Calculated properties

Q: What does PBE+D3 give for B1 mercury telluride?
A: The V/N is 27.8 Å³/atom.
In experiments on HgTe (F-43m), the volume is 34.01 Å³/atom (diffraction).

Q: What does HSE06+D4 give for ZnSiO3 (zinc metasilicate) in Ibam (started as Ibam)?
A: The computed bandgap energy is 5.27 eV.

Task: estimate the DFT-LDA result for Fe2Pt3 in R-3m (spins ferromagnetic) (remark: doubtful).
Answer: unit-cell edge length a 2.633 angstrom, cell length c 32.29 angstrom and mean nearest-neighbour (NN) spacing 2.495 angstrom

Q: What does BLYP give for L12 AuCu3?
A: The DOS near EF (about ±0.2 eV) is 0.294 states/eV per atom.

Task: estimate the DFT-LDA result for Pb2GeTe3 in P3m1 (remark: doubtful: it includes the strain energy of another functional's geometry).
Answer: E_f -0.24 eV per atom

Task: estimate the GFN1-xTB (tight binding) result for 10H-SiC in P3m1 (at 15 GPa).
Answer: V/N 10.6 Å³/atom
In experiments on SiC (P3m1) at ambient pressure, the volume is 10.34 Å³/atom (diffraction).

Q: What does GGA-PBEsol give for ordered TiGa0.5Al0.5 in P4/mmm (+2.25% biaxial strain in the (001) plane)?
A: The DOS near EF (about ±0.2 eV) is 0.833 states/eV per atom, the elastic strain energy is 8.447 meV/atom and the ⟨σ∥⟩ (tension positive) is 3.661 GPa.

Q: What does r2SCAN meta-GGA give for TaNb2N3 in C2/m (at 15 GPa)?
A: The maximum distance from Ta to its first-shell neighbors is 2.163 angstrom and the relative volume change is -4.430 %.